Simulation summary

cubic Laves phase CaPd2, at 3 GPa by GGA-PBE -> cell parameter a 7.664 angstrom, crystallographic density Dx 7.464 g/cc, average nearest-neighbor distance 2.866 angstrom, shortest Ca nearest-neighbour distance 3.177 angstrom, distance from calcium to the furthest atom in its first coordination sphere 3.319 angstrom, volume change -2.938 %; vs experiment: CaPd2 (C15 Cu2Mg type, Fd-3m) at ambient pressure: a = 7.665 Å
HgSiNAs [P3m1] by GGA-PBE -> cell parameter a 3.760 angstrom, c-axis lattice parameter 6.323 angstrom, crystallographic density Dx 6.812 g/cc, average nearest-neighbor distance 2.039 angstrom
GeSb2Te4 [R-3m], +2.4% biaxial strain in the (0001) plane by GGA-PBEsol -> cell parameter a 4.347 angstrom, c-axis lattice parameter 37.51 angstrom, crystallographic density Dx 6.709 g/cc, average nearest-neighbor distance 3.001 angstrom, shortest Sb nearest-neighbour distance 3.039 angstrom, distance from antimony to the furthest atom in its first coordination sphere 3.121 angstrom; vs experiment: unstrained GeSb2Te4 (R-3m): a = 4.25, c = 41 Å (selected-area electron diffraction); unstrained GeSb2Te4 (stable, layered, R-3m): density = 6.467 g/cm³ (calculated from lattice parameters)
Hg2In [I4/mmm] by GGA-PBEsol -> cell parameter a 3.683 angstrom, c-axis lattice parameter 10.72 angstrom, crystallographic density Dx 11.79 g/cc, average nearest-neighbor distance 3.149 angstrom
CoPtGeSi [P21], -1.2% uniaxial strain along [100] by GGA-PBE -> cell parameter a 4.820 angstrom, cell length b 4.601 angstrom, c-axis lattice parameter 5.051 angstrom, crystallographic density Dx 10.65 g/cc, average nearest-neighbor distance 2.398 angstrom, shortest Pt nearest-neighbour distance 2.390 angstrom
Ta2NbVO10 [Amm2] by GGA-PBE -> cell parameter a 7.074 angstrom, cell length b 7.107 angstrom, c-axis lattice parameter 9.323 angstrom, crystallographic density Dx 4.718 g/cc, average nearest-neighbor distance 1.818 angstrom
Pb2HfTiO6 [Fm-3m] by r²SCAN -> cell parameter a 8.052 angstrom, crystallographic density Dx 9.373 g/cc, average nearest-neighbor distance 2.150 angstrom
CuAlO2 [R3m], at 1.5 GPa by GGA-PBE -> cell parameter a 3.113 angstrom, c-axis lattice parameter 16.13 angstrom, crystallographic density Dx 4.507 g/cc, average nearest-neighbor distance 1.833 angstrom, mean bond length between the Al site and its 4 nearest neighbours 1.831 angstrom; vs experiment: CuAlO2 (rhombohedral, R-3m) at ambient pressure: density = 5.104 g/cm³ (X-ray)
GeBi2Te4, sheet by GGA-PBEsol -> cell parameter a 4.264 angstrom, average nearest-neighbor distance 3.000 angstrom, distance between the outermost atomic planes 11.11 angstrom, shortest Bi nearest-neighbour distance 3.026 angstrom, distance from bismuth to the furthest atom in its first coordination sphere 3.221 angstrom
LaYNb2O8 [P2], +1.5% biaxial strain in the (100) plane by r²SCAN -> cell parameter a 5.138 angstrom, cell length b 5.659 angstrom, c-axis lattice parameter 5.491 angstrom, crystallographic density Dx 5.662 g/cc, average nearest-neighbor distance 1.984 angstrom, shortest Nb nearest-neighbour distance 1.852 angstrom
ZnGa2Se4 [Ama2], +0.5% biaxial strain in the (001) plane by GGA-PBEsol -> cell parameter a 7.820 angstrom, cell length b 7.809 angstrom, c-axis lattice parameter 10.85 angstrom, crystallographic density Dx 5.223 g/cc, average nearest-neighbor distance 2.407 angstrom, shortest Se nearest-neighbour distance 2.367 angstrom; vs experiment: unstrained ZnGa2Se4 (phase not stated): density = 5.21 g/cm³ (defect chalcopyrite structure uncertain)
BiPO4 [Cmcm], +1.5% biaxial strain in the (010) plane by GGA-PBEsol -> cell parameter a 7.099 angstrom, cell length b 6.295 angstrom, c-axis lattice parameter 7.293 angstrom, crystallographic density Dx 6.193 g/cc, average nearest-neighbor distance 1.687 angstrom, shortest Bi nearest-neighbour distance 2.377 angstrom; vs experiment: unstrained BiPO4 (P21/m): density = 6.323 g/cm³